According to DFT-HSE06, ε-Cu3Sn (No. 59) (+1.6% equibiaxial strain in (001)) (remark: without LO-TO splitting) has a highest zone-center phonon of 195 cm⁻¹. At the DFT-r2SCAN level, ordered In0.2Ga0.6Al0.2N (No. 160) (remark: without LO-TO splitting) shows a highest zone-center phonon of 787 cm⁻¹. According to DFT-PBEsol, Rh2O3(II)-type In2O3 (ε_[010] = +1.5%, uniaxial) (remark: without LO-TO splitting) has a highest zone-center phonon of 594 cm⁻¹. As measured, unstrained In2O3 (cubic bixbyite, Ia-3) has a highest zone-centre phonon of 636.2 cm⁻¹ (single crystal, 10 K, Raman spectroscopy). According to AM05, B1 ZrN (-2.4% equibiaxial strain in (111)) (remark: without LO-TO splitting) has a highest zone-center phonon of 526 cm⁻¹. At the DFT-r2SCAN level, InCu2Sn4 (No. 166) (+2% biaxial strain parallel to (11-20), zero out-of-plane strain) (remark: without LO-TO splitting) shows a highest zone-center phonon of 144 cm⁻¹. At the PET-OMAD-S (machine-learned potential) level, In4AlPSb4 (R3m) (remark: without LO-TO splitting) shows a highest zone-center phonon of 310 cm⁻¹. According to DFT-PBEsol, ordered RuRh2In2.5Ga0.5 (No. 107) (ε_[110] = +3%, uniaxial) (remark: without LO-TO splitting) has a highest zone-center phonon of 231 cm⁻¹. At the N12 level, HgPbS2 (P-4m2) (remark: without LO-TO splitting) shows a highest zone-center phonon of 245 cm⁻¹. According to DFT-PBEsol, InPS (No. 11) (remark: without LO-TO splitting) has a highest zone-center phonon of 371 cm⁻¹. According to DFT-HSE06, ordered ScAl0.5In0.5 (No. 225) (remark: without LO-TO splitting) has a highest zone-center phonon of 248 cm⁻¹. According to DFT-r2SCAN, GaAlPN (No. 115) (remark: without LO-TO splitting) has a highest zone-center phonon of 611 cm⁻¹. According to DFT-r2SCAN, ZnPt2In (Pmm2) (+0.5% biaxial strain in the (010) plane) (remark: without LO-TO splitting) has a highest zone-center phonon of 192 cm⁻¹. According to DFT-r2SCAN, Cd3Zn3SeTe5 (No. 156) (ε_[0001] = +3%, uniaxial) (remark: without LO-TO splitting) has a highest zone-center phonon of 209 cm⁻¹. At the DFT-PBEsol level, BaHOCl (No. 186) (with the lattice vectors of BaHOBr) (remark: without LO-TO splitting) shows a highest zone-center phonon of 3630 cm⁻¹. At the DFT-r2SCAN level, SrCo3Ga2 (P6/mmm) (remark: doubtful; without LO-TO splitting) shows a highest zone-center phonon of 277 cm⁻¹. According to DFT-PBEsol, Zr6Si2Al (No. 189) (remark: without LO-TO splitting) has a highest zone-center phonon of 389 cm⁻¹. According to DFT-HSE06, BaPb3O4 (I4mm) (remark: without LO-TO splitting) has a highest zone-center phonon of 483 cm⁻¹. At the rVV10 level, stibnite Sb2S3 (Pnma) (+1% uniaxial strain along [001]) (remark: without LO-TO splitting) shows a highest zone-center phonon of 314 cm⁻¹. At the DFT-PBEsol level, Sr2GeO4 (No. 139) (-1% equibiaxial strain in (001)) (remark: without LO-TO splitting) shows a highest zone-center phonon of 635 cm⁻¹. According to DFT-PBEsol, hexagonal InGaO3 ([0001]–[11-20] shear strain: +2.25%) (remark: without LO-TO splitting) has a highest zone-center phonon of 650 cm⁻¹. According to DFT-PBEsol, Zr5Cd (No. 123) (remark: without LO-TO splitting) has a highest zone-center phonon of 196 cm⁻¹. According to PET-MAD-S 1.6 (machine-learned potential), CsSrH2F (No. 123) (at 1 gigapascals) (remark: without LO-TO splitting) has a highest zone-center phonon of 1133 cm⁻¹. At the DFT-PBEsol level, K2NaSb (No. 216) (remark: without LO-TO splitting) shows a highest zone-center phonon of 139 cm⁻¹. According to DFT-PBEsol, Mg2SiO4 (No. 122) (remark: without LO-TO splitting) has a highest zone-center phonon of 935 cm⁻¹. Experimentally, Mg2SiO4 (spinel, Fd-3m) has a highest zone-centre phonon of 837 cm⁻¹ (powder, micro-Raman). At the DFT-r2SCAN level, ordered V3Mo0.5W1.5 (No. 38) (with the lattice vectors of Nb6MoW3) (remark: without LO-TO splitting) shows a highest zone-center phonon of 227 cm⁻¹. According to PET-OMat-S (machine-learned potential), AgCu (No. 194) (with the lattice vectors of SnCu) (remark: without LO-TO splitting) has a highest zone-center phonon of 183 cm⁻¹. According to MACE-MPA-0 (machine-learned potential), AuBiOS (No. 67) (remark: without LO-TO splitting) has a highest zone-center phonon of 404 cm⁻¹. According to DFT-PBEsol, CdY2Ag (No. 123) (+2.4% biaxial strain parallel to (001), zero out-of-plane strain) (remark: doubtful: differences from other cells or methods may come from unequal k-meshes, smearings or other settings; without LO-TO splitting) has a highest zone-center phonon of 138 cm⁻¹. At the PET-OMAD-S (machine-learned potential) level, FeB-type LaCu (remark: doubtful: it relaxed to a cell whose proportions differ from the given one's by over 8%; without LO-TO splitting) shows a highest zone-center phonon of 244 cm⁻¹. According to DFT-PBEsol, CsCuC2 (No. 131) (ε_[110] = -0.75%, uniaxial) (remark: without LO-TO splitting) has a highest zone-center phonon of 1952 cm⁻¹. Experimentally, unstrained CsCuC2 (P42/mmc) has a highest zone-centre phonon of 1945 cm⁻¹ (powder, Raman). At the DFT-r2SCAN level, LaNiGe2Sn (No. 107) (remark: without LO-TO splitting) shows a highest zone-center phonon of 227 cm⁻¹. At the MACE-MPA-0 (machine-learned potential) level, ScGaAl2N4 (P3m1) (remark: without LO-TO splitting) shows a highest zone-center phonon of 765 cm⁻¹.